Computed values

Formula	Symmetry	Case	expt.	Method	Remark	Cell volume per atom [Å³/atom]
rhombohedral Ba3Ca3Bi2SbH3	No. 155	-	-	SCAN+rVV10	-	28.7
tetragonal Cs2TaOBrCl4	No. 107	-	-	SevenNet-l3i5 (machine-learned potential)	-	34.0
RbMoSeO6	P312	-	-	PBEsol+U	-	15.9
tetragonal Cd4SeSPo2	No. 82	-	-	optB88-vdW	-	33.7
trigonal In2Al4N3As3	No. 156	-	-	r²SCAN+rVV10+SOC	-	17.6
orthorhombic Zr2HfC3	No. 71	-	-	DFT (PBEsol)	-	12.6
tetragonal Pd5AgSe	No. 123	-	-	HSE06 hybrid DFT	-	16.1
orthorhombic SrCaCdAsSb	No. 36	-	-	HISS+SOC	-	29.6
cubic W2ZnSe4	No. 227	-	-	PET-MAD-S 1.6 (machine-learned potential)	-	20.8
grossite (CaAl4O7)	-	-	volume 12.40 Å³/atom (diffraction)	DFT (PBEsol)	-	12.4
tetragonal Sr2Ir2AlSi	No. 99	under biaxial strain of -1.5% in the (001) plane	-	TM	-	22.7
NaFeS3	R-3	-	-	vdW-DF3-opt1	-	18.5
orthorhombic CaLaPdZn2	No. 44	under biaxial strain of -1.2% in the (100) plane	-	HSE06 hybrid DFT	-	22.7
rhombohedral Ge7S2SeTe4	No. 160	-	-	DFT (PBEsol)	-	23.4
orthorhombic Hg2Zn3S2Te3	No. 44	-2% [100] uniaxial strain	-	PET-MAD-S 1.6 (machine-learned potential)	-	27.0
hexagonal TiCuIn	No. 194	-	-	HSEsol	-	16.1
Zr8Co2CuNi	P422	-	-	EAM (force field)	-	18.1
monoclinic Bi2Te2Se	No. 8	-	-	GFN1-xTB (tight binding)	-	28.9
trigonal KNaPH	No. 156	-	-	DFT-LDA	-	20.9
orthorhombic Ti2IrSi2	No. 71	-	-	HISS	-	14.4
ZrAuCu4	F-43m	-	-	HSE06 hybrid DFT	-	14.1
tetragonal Al4N2PAs	No. 111	-	-	PET-MAD-S 1.6 (machine-learned potential)	-	15.2
rhombohedral Ta2Mn3Si	No. 166	-	-	HSE06 hybrid DFT	doubtful	15.2
rhombohedral SrCa3P2	No. 166	-	-	rVV10	-	36.0
SrNi2Zn3	P6/mmm	-	-	BLYP	-	17.6
rhombohedral CaAl2S4	No. 166	-	-	HSE06+D3	-	22.4
orthorhombic YO2	No. 38	-	YO2 (P21/c): volume 17.16 Å³/atom (diffraction)	DFT (PBEsol)	-	12.5
half-Heusler AuCaBi	-	-	volume 26.80 Å³/atom (diffraction)	MS0	-	27.2
tetragonal Co2HfSi2	No. 139	-	-	HISS+SOC	-	12.8
tetragonal LaPt2Al2	No. 123	-	-	MS2	-	19.6
orthorhombic IrPt2Ni	No. 47	-	-	r2SCAN meta-GGA	doubtful	14.1
beta-Ti3Au	No. 223	-	volume 16.54 Å³/atom (diffraction)	DFT-LDA	-	15.6